Calculated properties

[GGA-PBEsol] Eu2NiPdZn2Al4 (space group Amm2): crystal density = 6.363 g cm⁻³, mean distance to the closest neighbouring atom = 2.564 Å, a-axis length = 5.868 Å, cell length b = 5.864 Å, c = 10.73 Å, average nearest-neighbor distance around Ni (CN = 5) = 2.398 Å
[rVV10] Mo2SSeTe2 (space group R3m), (0001) plane strained biaxially by +1.2%: strain-induced change in total energy = 3.419 meV per atom, average in-plane stress (tensile positive) = 1.966 GPa
[r²SCAN] CsTl2NbTe4 (space group I-42m) (remark: doubtful): electron band mass = 1.03 m₀
[CAM-B3LYP] SnSi3Ge6 (space group Cm), sheared by +3.38% between the [010] and [100] axes: calculated electronic band gap = 3.13 eV
[GGA-PBEsol] SrAgGe3 (space group Fmm2): V/N = 21.4 Å^3/atom
[GGA-PBEsol] Cd5Zn (space group P-6m2): ρ × λ parallel to the c axis = 12.06 10⁻¹⁶ Ω m²
[r2SCAN+D3(BJ)-ATM] CaGe4O9 (space group C2), +1% biaxial strain in (010), no Poisson relaxation: direction-averaged optical dielectric constant = 3.280, orientationally averaged refractive index in the long-wavelength limit = 1.811
[GGA-PBEsol] CaYPt2 (space group P4/mmm), +0.75% uniaxial strain parallel to [001] (remark: without LO-TO splitting): top zone-centre optical mode = 233 cm-1
[GGA-PBEsol] LiRh2Al (space group Fm-3m): E_f = -0.62 eV atom⁻¹
[GGA-PBEsol] Mn3CdN (space group Pm-3m) (remark: not the ground state): lowest zone-center optical phonon frequency (negative if imaginary) = 132.8 cm-1
[GGA-PBEsol] K2CaCdP2 (space group P-4m2) (remark: without LO-TO splitting): top zone-centre optical mode = 293 cm-1
[HSE] TiN (space group P-6m2): E_f = -1.53 eV atom⁻¹; vs experiment: TiN (face-centred cubic, Fm-3m): formation enthalpy -80.5 kcal/mol
[GGA-PBEsol] Hf8Co2MgAg (space group I4/mmm) (remark: doubtful: two programs disagree under PBEsol): maximum local spin moment = 0.444 Bohr magnetons
[r²SCAN] SrCa5P3At3 (space group Cm), under 4.5 GPa: V/N = 28.6 Å^3/atom
[HSE] K4STe (space group R-3m): V/N = 39.8 Å^3/atom
[PET-OMAD-S (machine-learned potential)] NbO (space group Pm-3m), under 5 GPa: V/N = 12.0 Å^3/atom; vs experiment: NbO (Pm-3m) at ambient pressure: volume 12.44 Å³/atom (diffraction)
[r2SCAN+D3(BJ)] C5Sb4 (space group R3c) (remark: doubtful: two programs disagree under rVV10): a-axis length = 8.839 Å
[GGA-PBEsol] MgHgO2 (space group R-3m): bulk modulus B = 103 GPa
[GW (G0W0@r2SCAN)] BiCuOS (space group P4/nmm): calculated electronic band gap = 1.00 eV; vs experiment: band gap 1.1 eV (tetragonal ZrCuSiAs type, powder, 300 K, UV-Vis diffuse reflectance)
[GGA-PBEsol] KNaZn2P2 (space group P-3m1): bulk modulus B = 44 GPa
[GGA-PBEsol] K2HgSiSe4 (space group I-42m), -2.4% uniaxial strain parallel to [001]: strain-induced change in total energy = 3.277 meV per atom, axial stress under uniaxial loading (tensile positive) = -1.633 GPa
[r2SCAN+D4] PSF3 (space group Pmn2_1), under 1 GPa: V/N = 16.8 Å^3/atom
[SCAN+rVV10] Ca3BBiO3 (space group P6_3/mmc): V/N = 18.5 Å^3/atom
[PBE0] Ru3As7P5 (space group P1), +2% uniaxial strain parallel to [010]: calculated minimum direct energy gap = 2.386 eV